Benchmark for K2Ge(IO3)6 (R-3)

Volume: lab: 15.11 Å³/atom (diffraction) | calculated: r²SCAN 15.19 Å³/atom